Simulation summary

formula  symmetry  functional  result  experiment
trigonal GaSiAsSe  P3m1, No. 156  r2SCAN+rVV10  valence-band separation Ev1 − Ev2 1.17 eV  -
trigonal Cs₃BaCd₂Cl₉  P-3m1, No. 164  r2SCAN+rVV10 shifted to the HSE06 gap  E_onset (direct absorption, α = 1/μm) 5.07 eV; calculated absorption edge offset above Eg 0.44 eV; E_onset (direct absorption, α = 10/μm) 5.68 eV; linear absorption coefficient (direct transitions, 589 nm) 0.00 per μm; ideal PCE at 0.5 μm absorber thickness (direct transitions only) 0.0 %  -
rhombohedral Li₃Fe₂(PO₄)₃ (lithium iron(III) phosphate)  R-3, No. 148  r2SCAN+U  heat of formation -2.38 eV/atom  -
rhombohedral FrPbAs  R3m, No. 160  r2SCAN+rVV10  nearest-neighbour bond length d(Pb–As) 2.84 Å; nearest-neighbour bond length d(Fr–As) 3.54 Å  -
monoclinic C₁₁H₁₃NO  P2₁, No. 4  r2SCAN+rVV10  C 2p PDOS per atom integrated over occupied states 2.8; band center ε_2p − E_VBM of occupied C states -4.54 eV; H 1s PDOS per atom integrated over occupied states 0.7; band center ε_1s − E_VBM of occupied H states -4.98 eV; O 2p PDOS per atom integrated over occupied states 4.7; band center ε_2p − E_VBM of occupied O states -2.57 eV  -
orthorhombic Mg₄Mo₃O₁₂  Pnma, No. 62  r2SCAN+U  calculated minimum vertical gap between the valence and conduction bands 1.34 eV  -
rhombohedral Cs₂TlSc₃F₁₂  R-3m, No. 166  r²SCAN  V/N 18.7 A^3/atom  -
tetragonal SrIrIn₆  P4/mmm, No. 123  r²SCAN  Im ε_inter at ħω = 0.5 eV 64; Im ε_inter at ħω = 0.75 eV 42; Im ε_inter at ħω = 1 eV 29; Im ε_inter at ħω = 1.25 eV 27; Im ε_inter at ħω = 1.5 eV 15; Im ε_inter at ħω = 2 eV 22  -
orthorhombic Ba₂MgBi₃  Pnma, No. 62  r2SCAN+rVV10  worst-axis ρ0λ 220 ×10⁻¹⁶ Ω m²  -
trigonal ScHfCu₂Sn₂  P3m1, No. 156  r²SCAN  ⟨q_Bader⟩(Sc) 1.48 e; ⟨q_Bader⟩(Hf) 1.34 e; ⟨q_Bader⟩(Cu) -0.63 e; ⟨q_Bader⟩(Sn) -0.78 e  -
cubic Ca₆Sn₂NS  Fm-3m, No. 225  r2SCAN+rVV10  C_abs/V of a small sphere in water (400–700 nm) 9.1 μm²/μm³; C_abs/V of a small sphere in water (700–1350 nm) 5.8 μm²/μm³  -
C20H36Cl2CuN12O8  P-1  r2SCAN+rVV10  abs(CQ) for Cl 1.00 MHz; highest Cl NQR frequency 0.543 MHz  -
monoclinic Rb₃Sc₂NpS₆  C2/m, No. 12  r2SCAN+rVV10  nearest-neighbour bond length d(Sc–S) 2.63 Å; nearest-neighbour bond length d(Np–S) 2.79 Å; nearest-neighbour bond length d(Rb–S) 3.20 Å  -
rhombohedral Mg₂NbMoO₆  R3, No. 146  r2SCAN+U  nearest-neighbour bond length d(Nb–O) 1.95 Å; nearest-neighbour bond length d(Mg–O) 2.00 Å; nearest-neighbour bond length d(Mo–O) 2.10 Å  -
monoclinic Li₄CrGeO₆  C2, No. 5  r2SCAN+U  chromium electric field gradient (Vzz) -8.50 ×10²¹ V/m²; ηQ(Cr) 0.08; abs(CQ) for Cr 30.8 MHz; highest Cr NQR frequency 15.4 MHz; germanium electric field gradient (Vzz) 4.34 ×10²¹ V/m²; ηQ(Ge) 0.00  -
orthorhombic Sr₂BeHfS₅  Cmc2₁, No. 36  r²SCAN  E_above_hull 41 meV per atom; cohesion energy 5.11 eV/atom; D_calc 4.37 g/cm3; formation enthalpy with spin-orbit coupling -1.942 eV/atom  -
Y2RhZn3  Cm  r²SCAN  V/N 19.2 A^3/atom  -
tetragonal MnIn₃Br₅  I4/mcm, No. 140  r2SCAN+U+rVV10  E_above_hull 41 meV per atom; D_calc 4.83 g/cm3  -
tetragonal La₂AgCuO₂S₂  P-4m2, No. 115  r²SCAN  valence-band separation Ev1 − Ev2 0.00 eV  -
Ca3GaO  Pm-3m  r²SCAN  V/N 21.7 A^3/atom  -
rhombohedral Li₃Ce₃TiS₈  R-3m, No. 166  r²SCAN  ⟨q_Bader⟩(Li) 0.91 e; ⟨q_Bader⟩(Ce) 1.87 e; ⟨q_Bader⟩(Ti) 1.91 e; ⟨q_Bader⟩(S) -1.28 e  -
orthorhombic MgAg₃Au  Cmcm, No. 63  r²SCAN  ⟨q_Bader⟩(Mg) 1.60 e; ⟨q_Bader⟩(Ag) -0.20 e; ⟨q_Bader⟩(Au) -1.00 e  -
orthorhombic K₄TlBr₅  Immm, No. 71  r2SCAN+rVV10  E_above_hull 6 meV per atom; cohesion energy 3.11 eV/atom; D_calc 3.59 g/cm3; formation enthalpy with spin-orbit coupling -1.749 eV/atom  -
monoclinic Ca₆Ge₂O  P2₁/c, No. 14  r2SCAN shifted to the HSE06 gap  calculated absorption edge offset above Eg 0.42 eV; E_onset (direct absorption, α = 10/μm) 1.40 eV; linear absorption coefficient (direct transitions, 589 nm) 31 per μm; ideal PCE at 0.5 μm absorber thickness (direct transitions only) 19.1 %  -
rhombohedral MgAg₄Sb₂  R-3m, No. 166  r²SCAN  Ag 4d PDOS per atom integrated over occupied states 9.9; mean energy of the filled silver 4d states measured from the Fermi level -4.99 eV; Sb 5s PDOS per atom integrated over occupied states 1.8; mean energy of the filled antimony 5s states measured from the Fermi level -9.47 eV; Sb 5p PDOS per atom integrated over occupied states 4.2; mean energy of the filled antimony 5p states measured from the Fermi level -2.98 eV  -
trigonal BiInWO₆  P-31c, No. 163  r2SCAN shifted to the HSE06 gap  zero-frequency electronic refractive index 2.38; high-frequency dielectric constant 5.65; n at 589 nm 2.52; Δn(λ → ∞) 0.040; Δn at 589 nm 0.022; E_onset (direct absorption, α = 1/μm) 3.33 eV  -
orthorhombic VOF (vanadium(III) oxyfluoride)  Pnma, No. 62  r2SCAN+U  μ_V 1.59 μ_B  -
triclinic C₉H₆FeO₈  P-1, No. 2  r2SCAN+rVV10  V/N 11.2 A^3/atom  volume 11.81 Å³/atom (100 K, diffraction)
monoclinic Y₂AuSn  P2₁/m, No. 11  r²SCAN  bulk modulus B0 78 GPa  -
orthorhombic YMgInS₄  Imma, No. 74  r2SCAN+SOC  SOC-induced split-off energy of the valence band 0.088 eV; valence-band spin-splitting energy 0.00 meV; spin-splitting coefficient αVB 0.00 eV Å; SOC-induced conduction-band spin splitting 0.00 meV; CB spin-splitting coefficient α 0.00 eV Å  -
rhombohedral BaPd₆Al₁₂  R-3m, No. 166  r²SCAN  Ba 5p PDOS per atom integrated over occupied states 5.9; mean energy of the filled barium 5p states measured from the Fermi level -13.99 eV; Pd 4d PDOS per atom integrated over occupied states 9.3; mean energy of the filled palladium 4d states measured from the Fermi level -4.62 eV; Al 3p PDOS per atom integrated over occupied states 2.2; mean energy of the filled aluminum 3p states measured from the Fermi level -3.88 eV  -
trigonal RbTlMnBr₆  P-31c, No. 163  r2SCAN+U+rVV10  absolute value of the spin moment μS at the Mn site (SOC included) 3.59 μ_B; spin contribution to the total magnetic moment with SOC 3.04 μB per formula unit  -